| Crystal | Symmetry | Case | Functional | Result | experiment |
|---|---|---|---|---|---|
| alpha-CO | - | at 0.5 GPa | HSE06+BSE | binding energy of the first direct exciton 4.208 eV; lowest bright exciton energy 3.717 eV; real part of the complex refractive index at 589 nm with excitonic effects 1.529 | CO (P213): refractive index = 1.3 (film, at 632.8 nm, 20 K, laser interferometry) |
| Si<sub>2</sub>CN<sub>4</sub> | Aea2 | +2.4% axial strain along [100] at fixed cross-section | HSE06+BSE | binding energy of the first direct exciton 1.610 eV; lowest bright exciton energy 5.358 eV; real part of the complex refractive index at 589 nm with excitonic effects 1.900 | - |
| alpha-KrF<sub>2</sub> | - | at 6 GPa | HSE06+BSE | binding energy of the first direct exciton 3.727 eV; lowest bright exciton energy 2.660 eV | - |
| Sr<sub>2</sub>ScSbO<sub>6</sub> | Fm-3m | - | HSE06+BSE | binding energy of the first direct exciton 0.538 eV; real part of the complex refractive index at 589 nm with excitonic effects 2.058 | - |